DFT-r2SCAN predicts that In$_2$Al$_3$P$_4$Sb (#1) has a direction-averaged hole mass m$_h$ (harmonic mean) of 0.282 m0, a maximum zone-centre phonon frequency ω$_{max}$ of the modelled cell of 429.1 cm^-1 and an excess enthalpy over a mechanical mixture of I$\bar{4}$ In$_5$P$_4$Sb and I$\bar{4}$ Al$_5$P$_4$Sb of 3.982 meV atom⁻¹. DFT-PBEsol predicts that Ca$_6$S$_5$Se (#12) (under uniaxial strain of -3% in the [100] direction, other dimensions fixed) has a lowest Γ-point phonon frequency excluding acoustic modes (imaginary reported as negative) of 127.0 cm^-1, a one-third of the trace of the high-frequency dielectric tensor of 5.413 and a zero-frequency electronic refractive index (directional average) of 2.327. HSE03 gives the vanadium selenide V$_3$Se (#223) (keeping the Nb$_3$Se lattice) a computed bandgap of 0.00 eV. MACE-MPA-0 (machine-learned potential) predicts that Li$_4$SO$_3$H$_4$ (#6) (remark: doubtful: the cell and its end members may not have kept one structure) has an excess enthalpy over a mechanical mixture of Ama2 LiOH and Ama2 LiSH of 41.23 meV atom⁻¹. HSEsol predicts that Ca$_3$PBr$_3$ (#221) (under uniaxial strain of -1.5% in the [001] direction) has a computed direct gap E$_g$,dir of 2.445 eV. r²SCAN+D3(BJ) predicts that Al$_2$La$_2$O$_2$Se$_3$S (#26) has a V/N of 19.3 Å³/atom. DFT-HSE06 gives CdPbMgO$_2$ICl (#8) a computed direct gap E$_g$,dir of 3.826 eV. DFT (LDA) predicts that Zr$_7$In intermetallic (#225) (remark: doubtful: it includes the strain energy of another functional's geometry) has a formation energy per atom of -0.06 eV per atom. LAK predicts that Pb$_4$S$_3$Te (#65) has a formation energy per atom of -0.68 eV per atom. DFT-HSE06 gives Mg$_3$Sc$_3$Au$_2$ intermetallic (#189) (keeping the Mg$_3$Sc$_3$Rh$_2$ lattice) a computed bandgap of 0.00 eV. rSCAN predicts that alpha-tin (#227) has a V/N of 35.5 Å³/atom. Measurements on it find a volume of 34.19 Å³/atom (diffraction). GW (G₀W₀@HSE06) predicts that B$_3$NP$_2$ (#44) (under uniaxial strain of +3.6% in the [001] direction, other dimensions fixed) has a computed direct gap E$_g$,dir of 2.373 eV. r²SCAN+D3(BJ) predicts that Mg2Ge2PSb3 (C2) (remark: doubtful) has a one-third of the trace of the high-frequency dielectric tensor of 12.17 and a zero-frequency electronic refractive index (directional average) of 3.489. DFT-PBEsol gives the magnesium zinc oxide Mg$_6$ZnO$_7$ (#139) (+0.8% (110) biaxial strain) (remark: without LO-TO splitting) a highest phonon wavenumber at q = 0 (without LO–TO splitting) of 647 cm^-1. DFT-PBEsol gives CaSrNI (#160) a bulk modulus B$_0$ of 51 GPa. r²SCAN+rVV10 predicts that HfPtPdAu intermetallic (#119) has a formation energy per atom of -0.87 eV per atom.